Simulation summary

| formula | symmetry | case | method | remark | result | expt. |
|---|---|---|---|---|---|---|
| TaCsP2O8 | C2/m, No. 12 | - | HSE06+BSE | - | binding energy of the lowest direct exciton 1.274 eV; energy of the lowest bright exciton 4.176 eV; refractive index at 589 nm with excitons 1.800 | - |
| silver indium telluride | P3m1, No. 156 | (11-20) face, 9.1 Å film | GGA-PBEsol | - | electron affinity 4.28 eV | - |
| MnSe2O5 | C2/c, No. 15 | (001) face, 12.7 Å film | r²SCAN | - | ionization potential 5.06 eV | - |
| UNa2I6 | R-3, No. 148 | two-dimensional (2D) nanosheet, 1 layer | r²SCAN+D3(BJ) | doubtful: the reference from which the result counts may be unsound | cleavage energy 0.10 J/m² | - |
| Ta4TiRu7 | P3m1 | - | PET-OMat-S (machine-learned potential) | - | formation energy -0.15 eV per atom | - |
| Zn5Se2Te3 | Imm2 | - | GGA-PBEsol | - | volume 25.6 Å³ per atom | - |
| Nb8V | C2/m | - | GFN1-xTB (tight binding) | - | volume 17.8 Å³ per atom | - |
| Ti4MoC5 | R-3m | Sc substituting for Ti (site 1 of 2), 1 in 16 | PET-MAD-S 1.6 (machine-learned potential) | - | substitution energy 1.00 eV | - |
| BeHgS2 | P-4m2 | Al substituting for Be, 1 in 8 | r²SCAN | - | lattice constant a 3.708 Å; lattice constant c 5.814 Å; mean distance from the doped site to its 4 nearest neighbours 2.282 Å; change in volume per atom 2.549 % | - |
| Ag2Au8Cr | P-1, No. 2 | (001) face, 22.7 Å film | r²SCAN | not the ground state; doubtful: it includes the strain energy of another functional's geometry | surface energy 1.08 J/m² | - |
| Ac3O4I | P4/mmm, No. 123 | neutral O self-interstitial, 32-atom cell | r²SCAN | - | largest shift of a host atom 0.480 Å | - |
| Mg2CdZnSe4 | Cm | - | HSE | - | formation energy -1.11 eV per atom | - |
| GaAl3In4S6Se2 | - | two-dimensional (2D) nanosheet | r²SCAN | - | energy of mixing from In2Ga2S3Se and In2Al2S3Se as such sheets 5.445 meV/atom | - |
| Sn3Mg4Ba2Ge | P-4m2, No. 115 | - | r²SCAN | - | lattice constant a 4.850 Å; lattice constant c 12.04 Å | - |
| MnAgSe2 | R3m, No. 160 | (11-20) face, 3.7 Å film | r²SCAN | not the ground state | surface energy 0.28 J/m² | - |
| Fr4TlBr5 | I4 | - | HSE | doubtful | hole mass (harmonic mean over directions) 2.630 m_e | - |
| Zr6NO | R-3, No. 148 | S substituting for N, 1 in 4 | r²SCAN | - | lattice constant a 5.687 Å; lattice constant c 15.90 Å; mean distance from the doped site to its 6 nearest neighbours 2.460 Å; change in volume per atom 2.396 % | - |
| Al2CuAg2 | R-3m, No. 166 | (0001) face, 10.7 Å film | HSE | doubtful: it includes the strain energy of another functional's geometry | surface energy 0.95 J/m² | - |
| stannite copper cadmium tin selenide | I-42m, No. 121 | - | HSE12s | - | calculated gap between filled and empty levels 0.831 eV | - |
| Co7Fe2Si3 | Immm, No. 71 | - | GGA-PBEsol | - | density 7.949 g/cm³; mean distance to the nearest neighbour 2.381 Å; lattice constant a 3.882 Å; lattice constant b 5.614 Å; lattice constant c 11.66 Å; mean distance from Fe to its 8 nearest neighbours 2.387 Å | - |
| Ga5Co6Fe | Cmmm, No. 65 | (010) face, 12.1 Å film | GGA-PBEsol | - | surface energy 1.63 J/m² | - |
| Co4MgGe6 | I-42m, No. 121 | - | r²SCAN | - | volume 14.6 Å³ per atom | - |
| AgPd8Fe2 | - | film, in (100) orientation,, about 13 Å thick (on the ordered crystal's own axes) | GGA-PBEsol | - | work function 4.61 eV | - |
| MoNb14Ta | P4/mmm, No. 123 | - | HSE12s | - | density of states within about 0.4 eV of the Fermi level 1.167 states/eV per atom | - |
| Al7Co | P2/m, No. 10 | Cu substituting for Al (site 2 of 5), 1 in 28 | LDA | - | density of states within about 0.4 eV of the Fermi level 0.460 states/eV per atom | - |
| ScSe2 | - | (001) film, about 10 Å thick | TASK | - | electron affinity 3.72 eV | - |
| RaB2PbO6 | R-3, No. 148 | neutral Cu interstitial, 30-atom cell | r²SCAN+rVV10 | - | calculated widest gap near the Fermi level 1.966 eV; calculated gap between filled and empty levels 0.000 eV | - |
| Al2AgTi | P4mm, No. 99 | (110) face, 8.4 Å film | HSE | doubtful: it includes the strain energy of another functional's geometry | surface energy 1.30 J/m² | - |
| Mo2SSe2Te | - | neutral Se vacancy (site 1 of 2) in a sheet, 36-atom cell | r²SCAN | doubtful | electron affinity 3.92 eV | - |
| Pt3TaCa2Si4 | P-4m2, No. 115 | neutral vacant Ta site, 40-atom cell, from the pure elements | GGA-PBEsol | - | formation energy 1.52 eV | - |
| delafossite CuGaO2 | R-3m | - | PBE0 | - | calculated widest gap near the Fermi level 3.160 eV; calculated gap between filled and empty levels 3.160 eV | band gap = 2.55 eV (powder, optical absorption) |
| NiCoCuS4 | Imma, No. 74 | neutral vacant S site (next to 2 Co, 1 Cu and 1 Ni), 28-atom cell | r²SCAN | - | mean outward shift of the defect site's first shell of neighbours 0.162 Å; largest shift of a host atom 0.429 Å | - |